We ran DFT (PBEsol) on MgAg₂Al₂ (#12) (+3.6% (001) biaxial strain) and found that its theoretical band gap is 0.0 eV.

We ran hybrid DFT (HSE06) on In₃AlP₄ (#160) and found that its theoretical smallest direct gap is 1.825 eV. Experimentally, In3AlP4 (alloy, P63mc) has a band gap of 2.05 eV (nanostructure, 300 K, cathodoluminescence).

When Ca5VO6 (C2/m) is calculated with PBEsol+SOC (remark: not the ground state), the largest spin moment on one atom is 2.453 μB and the largest orbital moment on one atom, in size is 0.037 μB.

We ran DFT (LDA) on BTe (#164) and found that its volume is 21 Å³ per atom.